First-principles data

| compound | symmetry | case | experiment | method | result |
|---|---|---|---|---|---|
| tetragonal PbSn₄ | I4/m, no. 87 | - | - | r²SCAN | min. optical phonon freq. at Γ (imag. as negative) 41.44 cm⁻¹ |
| alpha-PdTi | - | - | - | SevenNet-l3i5 (machine-learned potential) | min. optical phonon freq. at Γ (imag. as negative) 67.84 cm⁻¹ |
| M'-TaLuO₄ | P2/c, no. 13 | +2.4% biaxial strain parallel to (100) | unstrained TaLuO4 (M'-type fergusonite, P2/a, P2/c): electronic permittivity = 4.18 (ceramic, 300 K, infrared reflectivity fit) | r²SCAN | min. optical phonon freq. at Γ (imag. as negative) 66.96 cm⁻¹; orientationally averaged electronic relative permittivity ε_r,∞ 4.357; long-wavelength refractive index n_∞ averaged over polarisation directions 2.087 |
| trigonal Ga₃Cu₂ | P3̄m1, no. 164 | - | - | r²SCAN | min. optical phonon freq. at Γ (imag. as negative) 85.48 cm⁻¹ |
| triclinic ordered BaAs₀.₂₅P₂.₇₅ | P1, no. 1 | - | - | GGA-PBEsol | min. optical phonon freq. at Γ (imag. as negative) 53.08 cm⁻¹ |
| tetragonal ScMgSi₂ | P4/mmm, no. 123 | - | - | AM05 | min. optical phonon freq. at Γ (imag. as negative) 141.6 cm⁻¹ |
| hexagonal Al₃CuAuNiZr₃ | P6̄, no. 174 | - | - | GGA-PBEsol | min. optical phonon freq. at Γ (imag. as negative) 105.4 cm⁻¹ |
| trigonal Mg₂Cd₂SSe₃ | P3m1, no. 156 | - | - | r²SCAN | min. optical phonon freq. at Γ (imag. as negative) 31.51 cm⁻¹ |
| TiWVC3 | P3m1 | +0.5% biaxial strain in the (10-10) plane | - | r²SCAN | min. optical phonon freq. at Γ (imag. as negative) 100.1 cm⁻¹ |
| hexagonal PbInSb | P6₃mc, no. 186 | - | - | r²SCAN | min. optical phonon freq. at Γ (imag. as negative) 30.57 cm⁻¹ |
| Mg2Hg2SSeTe2 | Cmm2 | - | - | GGA-PBEsol | min. optical phonon freq. at Γ (imag. as negative) 16.70 cm⁻¹ |
| tetragonal ordered Na₁.₅Li₀.₅Se | P4̄m2, no. 115 | - | - | LDA | min. optical phonon freq. at Γ (imag. as negative) 85.80 cm⁻¹ |
| In3GaAl3As7 | R3m | - | - | PET-MAD-S 1.6 (machine-learned potential) | min. optical phonon freq. at Γ (imag. as negative) 29.22 cm⁻¹; average κ_L at 300 K 16.49 W m⁻¹ K⁻¹; in-plane (⊥ c) lattice thermal conductivity at 300 K 19.71 W m⁻¹ K⁻¹; c-axis κ_lat at 300 K 10.04 W m⁻¹ K⁻¹; mean κ_lat of the monoisotopic crystal at T = 300 K 16.55 W m⁻¹ K⁻¹ |
| monoclinic TiPbAg₂S₂Se₂ | C2, no. 5 | at the lattice parameters of Ag₂PbSnS₂Se₂ | - | PET-MAD-S 1.6 (machine-learned potential) | min. optical phonon freq. at Γ (imag. as negative) 25.57 cm⁻¹ |
| L12 Ni₃Mn | - | -1% strain applied along the [001] axis | - | r²SCAN | min. optical phonon freq. at Γ (imag. as negative) 214.5 cm⁻¹ |
| NaBiS2 | R-3m | on the lattice of CuBiS2 | - | r²SCAN | min. optical phonon freq. at Γ (imag. as negative) -157.0 cm⁻¹; orientationally averaged electronic relative permittivity ε_r,∞ 6.793; long-wavelength refractive index n_∞ averaged over polarisation directions 2.606; double refraction (n_e − n_o) -1.011 |